Calculated properties

HgCdNb2O7 (Ima2) by r2SCAN -> atomic volume 13 Å3/atom
AlZr3Ge2Te3 (Pmm2) by r²SCAN+rVV10 -> calculated bandgap 0.0 eV
SbAsO4 (C222_1) by HSE06 -> atomic volume 16 Å3/atom [measured: SbAsO4 (P21/m): volume 14.65 Å³/atom (diffraction)]
Na14Cd3Sb4O20(100) surface (P-1) by r2SCAN -> surface formation energy 0.7 J m⁻²
AlGeSbO6 (P4_2nm) by DD-r²SCANH with spin-orbit coupling -> difference between the lowest direct and fundamental band gaps (E_dir − E_g) in DD-r2SCANH 0.00 eV
Cd2Sn2SbAs3 (C2) by HSE06 -> calculated E_g^dir 0.18 eV
Y2CuPO2 (P6_3/mmc) by HSE06 -> calculated E_g^dir 0.94 eV, calculated band gap with SOC 0.89 eV
CsSi3BP4 (C2/m) by vdW-DF-cx -> density 2.87 g/cm^3, signed distance to the hull of all other phases (positive above) 52 meV per atom